Simulation summary

[the study of a defect in HSE06 (with r2SCAN's lattice and size correction)] Ba2Nb2O7 (C2/m), F_{O} defect: donor level below the CBM (HSE06) = 1.46 eV, HSE06 defect acceptor level above the VBM = 5.16 eV, ionisation energy of the defect's deepest level with respect to the nearer band edge (HSE06) = 1.46 eV
[r2SCAN] NiRu5 (Amm2): net magnetic moment μ = 0.00 μB/atom
[r2SCAN] CaCu3Se3 (R-3): bulk modulus K = 56 GPa
[r2SCAN+rVV10] Zr5CuBi3 (P6_3/mcm): bulk modulus K = 115 GPa
[G0W0 with the Bethe-Salpeter equation (from r2SCAN)] ZnGeO3 (Pnma): theoretical optical band gap (G0W0-BSE) = 4.26 eV, lowest direct exciton energy (G0W0+BSE) = 4.26 eV, theoretical exciton binding energy Eb accounted for in the optical band gap = 0.19 eV
[the study of a defect (r2SCAN, against HSE06's band edges)] Ag3NSeO3 (R3c), Pd_{Ag} defect: defect formation enthalpy at mid-gap EF under the growth conditions most favourable to the defect = 1.16 eV
[r2SCAN+rVV10] AgBiO2 (P2_1/m), (001) surface: surface energy per unit area = 0.30 J m-2
[band alignment (HSE06, as a correction to r2SCAN+rVV10)] CsSmCdSe3 (Cmcm), (010) surface (remark: 4f levels left out): HSE06 limiting barrier height for carriers from InP = -1.86 eV, HSE06 valence band offset (hole barrier) from InP at the most stable surface = -1.86 eV, E_CBM − E_CBM(InP) for the most stable facet in HSE06 = 3.47 eV
[r2SCAN] RbCO2N5 (Cc): modulus of rigidity = 8 GPa, Young's modulus = 20 GPa
[r2SCAN] Ba3Sc2O5Te (P4/mmm): crystallographic density Dx = 5.62 g cm⁻³, energy above the convex hull of competing phases = -6 meV/atom, cohesive energy of the solid = 6.00 eV/atom
[r2SCAN] Ba2NbO(PO4)2F (P2_1): theoretical band gap = 3.66 eV
[r2SCAN, against HSE06's band edges] zirconium titanate (P2_12_12), H_{i} defect: position of the defect's donor level below E_CBM = 0.64 eV, ionisation energy of the defect's deepest level with respect to the closer band edge = 0.64 eV, E_f(H_i⁺) at the VBM referenced to H2(g) = -2.42 eV
[r2SCAN] milotaite (PdSbSe): crystallographic density Dx = 7.82 g cm⁻³, energy above the convex hull of competing phases = -71 meV/atom, cohesive energy of the solid = 3.49 eV/atom, N(EF) = 0.42 per eV per atom; vs measured: density = 8.09 g/cm³ (milotaite, calculated from X-ray cell)
[HSE06] CsDySe2 (R-3m) (remark: 4f levels left out): theoretical band gap = 2.61 eV
[r2SCAN+rVV10] FeIn36Te18Se17 (P3m1): net magnetic moment μ = 0.00 μB/atom
[r2SCAN] tau-zirconium hydrogen phosphate: cell volume per atom = 13.3 Å3/atom
[r2SCAN] Zn3Al24O40 (Cm): crystallographic density Dx = 3.92 g cm⁻³, energy above the convex hull of competing phases = 78 meV/atom, cohesive energy of the solid = 6.10 eV/atom, N(EF) = 0.14 per eV per atom
[r2SCAN] cubic perovskite barium bismuthate: cell volume per atom = 16.7 Å3/atom; vs measured: BaBiO3 (C2/m): volume = 16.42 Å³/atom (diffraction)
[r2SCAN+rVV10] Y2AlTe (Cmcm): bulk modulus K = 67 GPa
[r2SCAN] perovskite SrIrO3 (Pnma), (110) surface: surface energy per unit area = 1.22 J m-2
[r2SCAN+rVV10] LiMg2GaTe4 (I-42m): modulus of rigidity = 13 GPa, Young's modulus = 36 GPa
[r2SCAN] CuGa3P2Se2 (P-4m2), (001) surface: valence band maximum below the vacuum level = 5.92 eV
[HSE06] AgCdGaTe3 (Cc): theoretical band gap = 1.10 eV
[r2SCANh] Mg7Zn4SnO12 (P3m1): net magnetic moment μ = 0.00 μB/atom